First-principles data

Compound & Symmetry & Case & Method & Result & expt. \\
\hline
delta-MoN & P6_3mc, hexagonal & +2.4% biaxial strain in the (0001) plane & DFT-PBE & length of lattice vector a 5.891 Å; c 5.581 Å; crystallographic density Dx 8.708 g/cc; ⟨dNN⟩ 2.159 Å; smallest first-neighbour distance of molybdenum 2.148 Å; maximum distance from Mo to its first-shell neighbors 2.247 Å & unstrained MoN (hexagonal, P63mc): a = 5.725, c = 5.608 Å (superstructure cell with doubled axes); unstrained MoN (phase not stated): density = 9180 kg/m³ \\
Ge3NaP3 & Pmc2_1, orthorhombic & -1% biaxial strain in the (001) plane & DFT-PBE & length of lattice vector a 3.633 Å; unit-cell edge length b 8.416 Å; c 10.62 Å; crystallographic density Dx 3.413 g/cc; ⟨dNN⟩ 2.455 Å; smallest first-neighbour distance of phosphorus 2.349 Å & Ge3NaP3 (Pmc21): a = 3.628, b = 8.407, c = 10.332 Å (93 K, diffraction, on the paper's own axes) \\
B3N2P & Cm, monoclinic & - & rev-vdW-DF2 & length of lattice vector a 4.671 Å; unit-cell edge length b 8.183 Å; c 3.284 Å; crystallographic density Dx 2.621 g/cc; ⟨dNN⟩ 1.547 Å; conventional unit-cell parameter β 112.7 degrees & - \\
Ru2IrCo & P3m1 & -1% biaxial strain in the (0001) plane & DFT-PBE & length of lattice vector a 2.677 Å; c 25.50 Å; crystallographic density Dx 14.26 g/cc; ⟨dNN⟩ 2.597 Å; smallest first-neighbour distance of ruthenium 2.561 Å; maximum distance from Ru to its first-shell neighbors 2.714 Å & - \\
ordered In0.2Al0.8Sb & R3m, rhombohedral & at 2 GPa & DFT-r2SCAN & length of lattice vector a 4.375 Å; c 53.52 Å; crystallographic density Dx 4.669 g/cc; ⟨dNN⟩ 2.656 Å; smallest first-neighbour distance of indium 2.743 Å; maximum distance from In to its first-shell neighbors 2.792 Å & - \\
B2CoFeNi2 & Fmm2, orthorhombic & -1.2% uniaxial strain along [010] & DFT-PBEsol & length of lattice vector a 4.181 Å; unit-cell edge length b 6.953 Å; c 6.991 Å; crystallographic density Dx 8.295 g/cc; ⟨dNN⟩ 2.105 Å; smallest first-neighbour distance of cobalt 2.108 Å & - \\
BFeNi & Fmmm, orthorhombic & -1.5% uniaxial strain along [001] & DFT-PBEsol & length of lattice vector a 4.166 Å; unit-cell edge length b 6.984 Å; c 7.031 Å; crystallographic density Dx 8.141 g/cc; ⟨dNN⟩ 2.107 Å; smallest first-neighbour distance of iron 2.124 Å & - \\
Mn4CoVO8 & P-1 & - & PBE+U & length of lattice vector a 5.428 Å; unit-cell edge length b 6.247 Å; c 10.33 Å & - \\